Task: estimate the SevenNet-0+D3(BJ) (machine-learned potential) result for TaAs (I41md) (+1.5% uniaxial strain along [001], other dimensions held) (remark: without LO-TO splitting).
Answer: highest optical phonon frequency at Γ 222 cm⁻¹
In the lab, unstrained TaAs (non-centrosymmetric body-centred tetragonal, I41md) shows a highest zone-centre phonon of 260.9 cm⁻¹ (single crystal, 300 K, polarized Raman scattering).

Task: estimate the r²SCAN result for ordered In0.5Al0.5N (R-3m) (+2.4% biaxial strain in the (0001) plane) (remark: without LO-TO splitting).
Answer: highest optical phonon frequency at Γ 605 cm⁻¹

Task: estimate the r²SCAN result for ordered Fe4CoSn0.5Ge0.5 (I4/mmm) (remark: without LO-TO splitting).
Answer: highest optical phonon frequency at Γ 289 cm⁻¹

Task: estimate the DFT-LDA result for Al2Ga2P2BiSb (Pmm2) (remark: without LO-TO splitting).
Answer: highest optical phonon frequency at Γ 397 cm⁻¹